DFT results

r²SCAN predicts that Ca2AgAtO6 (R3) has a cell volume per atom of 14.4 Å^3/atom. r²SCAN gives Ta5CrRu4 (P4/mmm) a cell volume per atom of 15.5 Å^3/atom. r²SCAN gives VPt8Ga2 (C2/m) a cell volume per atom of 14.9 Å^3/atom. r²SCAN gives K2ThMo3O12 (C2/c) a cell volume per atom of 16.2 Å^3/atom. Experiment gives it a volume of 15.38 Å³/atom (293 K, diffraction). r²SCAN gives Sc4GaAsSe2 (P2/m) a cell volume per atom of 20.7 Å^3/atom. r²SCAN gives Gd(CN2)Cl (P21/m) a cell volume per atom of 14.6 Å^3/atom. r²SCAN+rVV10 predicts that BaLuCuTe2Se (Cmcm) has a cell volume per atom of 28.0 Å^3/atom. r²SCAN gives BaPd2BiAs (P21/m) a cell volume per atom of 23.9 Å^3/atom. r²SCAN+rVV10 predicts that Rb3Sm2YTe6 (C2/m) has a cell volume per atom of 37.6 Å^3/atom. r²SCAN+rVV10 predicts that C14H13N4O6V (P-1) has a cell volume per atom of 9.6 Å^3/atom. r²SCAN gives RbSeO2F (P21/m) a cell volume per atom of 20.2 Å^3/atom. r²SCAN+rVV10 predicts that Zn3SbI3 (Pm) has a cell volume per atom of 33.2 Å^3/atom. r²SCAN+rVV10 predicts that Ba2AuBi (Fm-3m) has a cell volume per atom of 35.5 Å^3/atom. r²SCAN+rVV10 predicts that Ba2PdBi5 (I4mm) has a cell volume per atom of 34.1 Å^3/atom. r²SCAN predicts that CaRu2Si2 (Fddd) has a cell volume per atom of 18.3 Å^3/atom. r²SCAN gives Sr2IrO3 (Immm) a cell volume per atom of 15.1 Å^3/atom. r²SCAN predicts that Ba3Zn3Ge2 (Cmcm) has a cell volume per atom of 29.7 Å^3/atom. r²SCAN+rVV10 predicts that La8Ge3Sb3 (C2) has a cell volume per atom of 30.8 Å^3/atom. r²SCAN+rVV10 predicts that K4CeDy3S8 (R-3m) has a cell volume per atom of 26.0 Å^3/atom. r²SCAN+rVV10 predicts that BaAgAsS3 (C2/m) has a cell volume per atom of 24.9 Å^3/atom. r²SCAN+rVV10 gives Rb2BaCdBr6 (P21/c) a cell volume per atom of 36.3 Å^3/atom. r²SCAN+U predicts that Na3Ag3CuCl8 (C2/m) has a cell volume per atom of 22.7 Å^3/atom. r²SCAN gives Nd3BiO4Cl4 (Pmm2) a cell volume per atom of 18.7 Å^3/atom. r²SCAN predicts that Tl2MnCr2Se6 (C2/m) has a cell volume per atom of 24.7 Å^3/atom. r²SCAN predicts that Ca4IrGe (C2/c) has a cell volume per atom of 28.0 Å^3/atom. r²SCAN+rVV10 gives Sr8RhAg2 (C2/m) a cell volume per atom of 43.2 Å^3/atom. r²SCAN predicts that Sc4GaC2S (P-6m2) has a cell volume per atom of 16.4 Å^3/atom. r²SCAN+rVV10 gives Rb3Pb2PaS6 (C2/m) a cell volume per atom of 29.1 Å^3/atom. r²SCAN gives ZrPtZnIn (F-43m) a cell volume per atom of 17.9 Å^3/atom. r²SCAN gives Y10CoZn3 (P63/mmc) a cell volume per atom of 26.5 Å^3/atom. r²SCAN predicts that GdAu (Cmcm) has a cell volume per atom of 24.5 Å^3/atom. Experiment gives GdAu (Pm-3m) a volume of 23.19 Å³/atom (diffraction). r²SCAN+U predicts that TlCoGaF6 (C2) has a cell volume per atom of 16.2 Å^3/atom.